We ran r²SCAN+U on KTi2F7 (Amm2) and found that its largest atomic magnetic moment is 0.74 μB, its magnetization is 0.00 T and its E(lowest non-FM order) − E(FM) is -6.4 meV per magnetic atom.
When Zr2MnOs (Fm-3m) is calculated with r2SCAN meta-GGA, the largest atomic magnetic moment is 3.54 μB, the magnetization is 0.42 T, the abs((N_↑ − N_↓)/(N_↑ + N_↓)) at EF is 31 % and the E(lowest non-FM order) − E(FM) is 66 meV per magnetic atom.
When CsFeO2 (Cc) is calculated with r²SCAN+U+rVV10, the largest atomic magnetic moment is 3.66 μB, the magnetization is 0.00 T and the E(lowest non-FM order) − E(FM) is -350 meV per magnetic atom. Experiment gives CsFeO2 (Pbca) an ordered moment of 3.9 μB (for Fe, neutron powder diffraction).
We ran r2SCAN meta-GGA on BaCaCu3O5 (Cmmm) and found that its largest atomic magnetic moment is 0.50 μB, its magnetization is 0.00 T and its E(lowest non-FM order) − E(FM) is -70 meV per magnetic atom.